* Hf2MoO6 (space group P-1): Boltzmann equation in r2SCAN+U (remark: without scattering by spins) ratio of κ_ph along the most conductive direction to that along the least conductive (300 K, Boltzmann equation, r²SCAN+U) 1.67, lowest directional κ_L at 300 K (r2SCAN+U, phonon BTE) 15.01 W/(m·K), average lattice thermal conductivity at 300 K (r2SCAN+U) 19.4 W/(m·K)
* LuSc₅Au₆Sb₈ (space group I4̄): r2SCAN+rVV10 magnetic moment per atom 0.0 μB/atom
* KGe2Si5Sb (space group R3m): r2SCAN+rVV10 formation energy 0.0 eV per atom
* Sc₄Zr₅ (space group R3̄m), (101̄4) facet: r²SCAN E_surf 1.5 J/m^2
* HgWS2 (space group P-3m1), temperature: 300: a constant relaxation time in r2SCAN with spin-orbit coupling thermopower of the undoped material at 300 K 48 μV K⁻¹
* KFePt₂O₆ (space group P3̄1m), temperature: 300: Boltzmann equation in r2SCAN+U (remark: without scattering by spins) directionally averaged κ_L at 300 K (BTE, r2SCAN+U) 5.94 W/(m·K), lattice thermal conductivity along the least conductive direction at 300 K (r2SCAN+U) 0.99 W/(m·K), lattice thermal conductivity anisotropy κ_max/κ_min at 300 K (r2SCAN+U) 8.5
* LuHfNb₃W₃O₂₀ (space group Cmm2): TASK calculated energy difference ΔE_g between the smallest direct and fundamental band gaps in TASK 0.00 eV
* Zn₄B₆O₁₃ (space group I4̄3m): r²SCAN volume 9 Å³/atom [measured: volume 9.07 Å³/atom (5 K, diffraction)]
* WMo2O6 (space group P-31m), carriers: both: HSE (remark: without spin-orbit coupling) minimum vertical separation between the two lowest conduction bands near the CBM (HSE06, up to 5 eV) 0.00 eV, smallest principal hole effective mass (HSE06) 1.20 mₑ, largest principal hole effective mass (HSE06) 3.20 mₑ, assured hole DOS mass m_dh calculated with the HSE06 hybrid functional 2.42 mₑ, valence-band N_v*K* at the HSE06 level 1.3, assured p-type complexity factor at the HSE06 level 1.3
* Mo₂GeSi (space group P6̄m2), (112̄3) facet: r²SCAN E_surf 2.2 J/m^2
* Li2BeSnTe4 (space group Pc): r2SCAN+rVV10 density 4.62 g/cm³, energy relative to competing phases 12 meV/atom, cohesive energy of the solid 3.19 eV per atom
* Sc₅Pt₂Au₃Sn₃Bi₂ (space group Imm2), temperature: 300, bands: hse06, carriers: holes, doping: 19: strained cells' levels (r2SCAN, without spin-orbit coupling) DP constant for holes 2.2 eV